Computed values

SevenNet-l3i5 (machine-learned potential) predicts that cubic Mn4N in Pm-3m, cubic has a volume per atom of 10.5 A^3/atom. In experiments on it, the volume is 11.57 Å³/atom (diffraction).
EAM (force field) gives trigonal CoFeNi in P3m1, trigonal a volume per atom of 11.2 A^3/atom.
rev-vdW-DF2 gives ScAlN2 in R-3m (+1% biaxial strain in the (10-10) plane) a volume per atom of 10.0 A^3/atom.
MACE-MPA-0 (machine-learned potential) predicts that rhombohedral CoFe2Ni2 in R-3m, rhombohedral (under biaxial strain of +1.5% in the (0001) plane) has a volume per atom of 11.7 A^3/atom.
LDA predicts that orthorhombic In5PdSn2 in Pmm2, orthorhombic has a volume per atom of 23.2 A^3/atom.
PBEsol gives monoclinic GePtRuSi in Pm, monoclinic a volume per atom of 14.6 A^3/atom.
PBE predicts that monoclinic In3N8Sc2Y3 in Pm, monoclinic (+1.5% strain applied along the [010] axis) has a volume per atom of 16.4 A^3/atom.
EAM (force field) gives monoclinic CoCu2 in C2/m, monoclinic a volume per atom of 11.6 A^3/atom.
PBEsol predicts that monoclinic LiNbS3 in C2/m, monoclinic (under an applied pressure of 16 GPa) has a volume per atom of 14.8 A^3/atom.
LDA predicts that wurtzite GeSi in P63mc, hexagonal has a volume per atom of 20.6 A^3/atom.
PBEsol gives monoclinic Mo5Ru3 in C2/m, monoclinic a volume per atom of 14.7 A^3/atom.
MACE-MPA-0 (machine-learned potential) predicts that tetragonal HfN3V2 in I4/mmm, tetragonal has a volume per atom of 10.1 A^3/atom.
rev-vdW-DF2 gives CdZnS2 in P-6m2 a volume per atom of 25.8 A^3/atom.
PBE predicts that trigonal AlGa3In2N6 in P3m1, trigonal has a volume per atom of 13.0 A^3/atom.
r2SCAN predicts that trigonal BGaNP in P3m1, trigonal has a volume per atom of 11.8 A^3/atom.
CHGNet 0.3.0 (machine-learned potential) predicts that trigonal BaO6Sb2 in P-31m, trigonal (under biaxial strain of -1.2% in the (0001) plane) has a volume per atom of 16.1 A^3/atom. Experiment gives unstrained BaO6Sb2 (P-31m) a volume of 15.59 Å³/atom (294 K, diffraction).